Calculated properties

| crystal | space group | system | functional | remark | atomic volume [Å³ per atom] | measured |
|---|---|---|---|---|---|---|
| tetragonal Fe2CoNi | P4/mmm, No. 123 | +0.5% uniaxial deformation along [001] | EAM (force field) | doubtful: it relaxed to a cell whose proportions differ from the given one's by over 8% | 11.5 | - |
| trigonal VSnS4 | P3m1, No. 156 | (0001)-plane biaxial strain: -0.75% | PBE+D3(BJ) | - | 19.6 | - |
| monoclinic Cu2PbO2 | C2/c, No. 15 | (001)-plane biaxial strain: -2.25% | PBE | - | 15.3 | unstrained Cu2PbO2 (C2/c): volume = 15.08 Å³/atom (diffraction) |
| tetragonal Li2SrGa2 | I4/mmm, No. 139 | (001)-plane biaxial strain: +3% | SCAN | - | 22.9 | - |
| tetragonal Hf2ZrTiO8 | I-42m, No. 121 | - | r²SCAN | - | 10.9 | - |
| hexagonal PtNi | P-6m2, No. 187 | - | PBEsol | - | 13.1 | - |
| orthorhombic PtAuCu2Zn4 | Pmmm, No. 47 | - | PBE | - | 14.2 | - |
| PbMgI4 | R-3m | - | rev-vdW-DF2 | - | 37.4 | - |
| cubic CsKSiF6 | F-43m, No. 216 | - | PET-OMAD-S (machine-learned potential) | - | 17.5 | - |
| orthorhombic ordered Ga0.5Al0.5As | Pmc2_1, No. 26 | - | MACE-MPA-0 (machine-learned potential) | - | 23.6 | - |
| gamma-Y2Si2O7 | - | (001)-plane biaxial strain: -2.25% | PET-OMat-S (machine-learned potential) | - | 12.9 | unstrained Y2Si2O7 (C2/m): volume = 12.91 Å³/atom (100 K, diffraction) |
| orthorhombic P2WO8 | Pnnm, No. 58 | - | PET-OMat-S (machine-learned potential) | - | 14.1 | - |
| 1T-SnSSe | - | - | r²SCAN+rVV10 | - | 24.7 | - |
| zircon-type TmVO4 | - | -1% uniaxial deformation along [110] | PBE | - | 13.4 | unstrained TmVO4 (I41/amd): volume = 12.66 Å³/atom (diffraction) |
| HfPdSe4 | P2/m | - | rev-vdW-DF2 | - | 23.4 | - |
| rhombohedral Ga7AlP2As6 | R3, No. 146 | - | PBE | - | 21.4 | - |
| LiInO2 | P4/nmm | +1.5% biaxial strain in the (001) plane | SevenNet-0+D3(BJ) (machine-learned potential) | - | 12.0 | - |
| trigonal ordered Ge0.375Si0.625 | P3m1, No. 156 | - | Tersoff (force field) | - | 21.0 | - |
| MgZrH6 | R-3m | - | PBE | - | 7.0 | - |
| HfZrMo2N4 | Pmm2 | - | MACE-MPA-0 (machine-learned potential) | doubtful: it relaxed to a cell whose proportions differ from the given one's by over 8% | 11.1 | - |
| monoclinic Hf2TiN3 | C2/m, No. 12 | +2.4% uniaxial deformation along [001] | PBE | - | 11.2 | - |
| monoclinic PbPdCo2O4 | P2/m, No. 10 | +0.75% uniaxial deformation along [010] | PET-OMat-S (machine-learned potential) | - | 11.8 | - |
| W3MoTe8 | P-6m2 | -1.5% biaxial strain in the (0001) plane | rev-vdW-DF2 | - | 24.9 | - |
| tetragonal K2ZrWO6 | P4/mmm, No. 123 | at 3 GPa | PBEsol | - | 13.0 | - |